| crystal | symmetry | case | theory | remark | result | experimental value |
|---|---|---|---|---|---|---|
| LiCuSe | P4/nmm, No. 129 | element: Cu | r²SCAN, harmonic | - | lowest optical phonon frequency ω_opt(Γ) in r2SCAN (< 0 if imaginary) 69 1/cm; highest q = 0 phonon frequency from the analytic part of the r2SCAN dynamical matrix 299 1/cm; lowest cell-doubling phonon frequency (r2SCAN, negative if imaginary) 36 1/cm; most negative vibrational frequency with the r2SCAN meta-GGA (0 if all frequencies are real) 0 1/cm; upper limit of the r2SCAN phonon spectrum 359 1/cm; mode-averaged phonon frequency ω_avg from the r2SCAN meta-GGA 160 1/cm | - |
| Ti₂InB₂ | P6₃/mmc, No. 194 | - | r²SCAN+rVV10 | - | atomic volume 12.8 Å³ per atom | - |
| ZnGa₂TiN₄ | I4̄2m, No. 121 | temperature: 300 | DFT (r2SCAN) | - | lattice thermal conductivity along the most conductive direction at 300 K (BTE, r2SCAN) 61.58 W/m·K; isotropic average of the lattice thermal conductivity tensor at 300 K without isotopic disorder (phonon Boltzmann equation, r2SCAN meta-GGA) 64.81 W/m·K; four-phonon contribution to the total scattering rate of heat-carrying phonons at 300 K (BTE, r2SCAN) 4 %; Λ50 at 300 K (phonon BTE, r2SCAN) 241.3 nm | - |
| clinopyroxene CaZnGe₂O₆ | C2/c, No. 15 | - | hybrid DFT (HSE06) | - | calculated VBM–CBM gap 4.55 eV | - |
| Pb₄B₅P₅O₂₄ | R3, No. 146 | - | DFT (r2SCAN) | - | mass per unit volume 5.07 g/cm3; formation energy with respect to competing phases 217 meV per atom; E_coh 5.45 eV/atom | - |
| Hf₇Al₆ | R3̄m, No. 166 | - | DFT (PBEsol) | - | PBEsol orientation-averaged coefficient of linear thermal expansion α at 300 K in the full quasiharmonic approximation 9.1 ×10⁻⁶ K⁻¹; PBEsol thermal expansion mode cancellation ratio −α_neg/α_pos at 300 K 0.0 % | - |
| BaPd₂Ge₂ | I4/mmm, No. 139 | - | DFT (PBEsol) | - | magnetic moment 0.00 μB per atom | - |
| lithium hexafluoroarsenate | Fm3̄m, No. 225 | - | DFT (r2SCAN) | - | electronic contribution to the dielectric constant 1.85; frequency of the lowest Γ-point optical mode -59 1/cm; frequency of the highest optical mode at the Γ point (LO–TO splitting included) 760 1/cm | - |
| NaNbTe2 | R3m | - | r²SCAN+rVV10 | - | magnetic moment 0.00 μB per atom | - |
| LiTh₃AsO₅ | P4/nmm, No. 129 | - | hybrid DFT (HSE06) | - | calculated VBM–CBM gap 1.20 eV | - |
| PtSiS | P2₁3, No. 198 | - | DFT (r2SCAN) | - | mass per unit volume 8.65 g/cm3; formation energy with respect to competing phases 36 meV per atom; E_coh 5.23 eV/atom | - |
| ZrZnGa2 | P4/mmm | - | phonons alone in PBEsol, at 300 K | - | electron mean free path λ (300 K) 19.0 nm | - |
| CaTaN₂ | P4/nmm, No. 129 | - | DFT (r2SCAN) | - | atomic volume 14.9 Å³ per atom | - |
| IrNbO₂Cl₄ | Cm, No. 8 | - | r²SCAN+rVV10 | - | formation enthalpy -1.45 eV/atom | - |
| LiIBr₂ | P4₂/m, No. 84 | - | r²SCAN+D4 | - | mass per unit volume 3.34 g/cm3; formation energy with respect to competing phases 64 meV per atom | - |
| SrSiS₃ | Cmce, No. 64 | - | r²SCAN+rVV10 | - | mass per unit volume 2.75 g/cm3; formation energy with respect to competing phases 23 meV per atom; E_coh 4.69 eV/atom | - |
| TlAcSnCl₆ | P3, No. 143 | - | r²SCAN+rVV10 | - | magnetic moment 0.00 μB per atom | - |
| CaZn₂O₃ | Cmc2₁, No. 36 | - | hybrid DFT (HSE06) | - | formation enthalpy -1.99 eV/atom | - |
| Tl₃(TeO₃)F | R3, No. 146 | - | hybrid DFT (HSE06) | - | calculated minimum direct energy gap 3.43 eV | - |
| Lu₂AgCuTe₄ | P4̄, No. 81 | - | r²SCAN+rVV10 | without LO-TO splitting | top zone-centre optical mode 162 1/cm | - |
| sodium persulfate | P1̄, No. 2 | - | r²SCAN, of the electrons alone, at long wavelengths | - | index of refraction (n) 1.523; n_max − n_min 0.139 | - |
| SrZn2N2 | P-3m1 | temperature: 300, grain: 50 | Boltzmann equation in PET-MAD (on a structure that the potential relaxed and DFT didn't) | - | orientationally averaged κph at T = 300 K from the BTE with MLIP force constants 8.70 W/m·K; lattice thermal conductivity along the most conductive direction at 300 K from the Boltzmann transport equation with a machine-learned potential 9.10 W/m·K; κL along the lowest-κ direction at 300 K (MLIP, BTE) 8.60 W/m·K; lattice thermal conductivity anisotropy ratio κ_max/κ_min at 300 K (BTE, machine-learned potential) 1.07; average lattice thermal conductivity without isotope scattering at 300 K from the Boltzmann transport equation with a machine-learned interatomic potential 9.00 W/m·K; mean relative phonon linewidth at 300 K (BTE, machine-learning potential) 3.0 % | - |
| CuInSi₂SbAs₃ | P1, No. 1 | - | DFT (r2SCAN) | - | formation enthalpy -0.11 eV/atom | - |
| KBaP | P63/mmc | - | r²SCAN+rVV10 | - | mass per unit volume 3.72 g/cm3; formation energy with respect to competing phases -42 meV per atom; E_coh 3.14 eV/atom | - |
| potassium hexafluoroplumbate | P31c, No. 159 | - | r²SCAN, of the electrons alone, at long wavelengths | - | index of refraction (n) 1.469; n_max − n_min 0.027 | - |
| SrHgO₂ | R3̄m, No. 166 | temperature: 300 | Boltzmann equation in PET-OMat, on a structure that the potential relaxed and DFT didn't | - | coherence (tunnelling) conductivity normalised to total κL at 300 K (BTE, MLIP force constants) 1 %; four-phonon scattering rate normalized to the total rate for heat-carrying phonons at 300 K (BTE with MLP force constants) 9 %; κ-weighted median phonon MFP (MLIP, BTE, 300 K) 62.5 nm | - |
| marcasite-type rhodium pernitride | - | - | DFT (r2SCAN) | - | mass per unit volume 7.87 g/cm3; formation energy with respect to competing phases 258 meV per atom; E_coh 4.76 eV/atom; D(EF) 0.51 per eV per atom | - |
| CuIn₂Te₃Br | P1, No. 1 | - | r²SCAN+rVV10 | - | formation enthalpy -0.41 eV/atom | - |
| hexagonal barium titanate | - | - | DFT (r2SCAN) | - | atomic volume 13.2 Å³ per atom | volume 13.21 Å³/atom (296 K, diffraction) |
| titanium diantimonide | I4/mcm, No. 140 | - | PBEsol with the coupling to phonons | - | linear specific heat coefficient 1.40 mJ/(mol K²) | - |
| Rb₂CaSnO₄ | P2₁/m, No. 11 | - | DFT (r2SCAN) | - | atomic volume 19.9 Å³ per atom | - |
| NaLiTa₂O₄ | R3m, No. 160 | - | DFT (r2SCAN) | - | dh 0.5 pC/N; minimum principal strain per unit electric field along the polar axis -0.3 pC/N; highest piezoelectric charge constant in shear 20.1 pC/N; max. thickness-shear k² 9.8 % | - |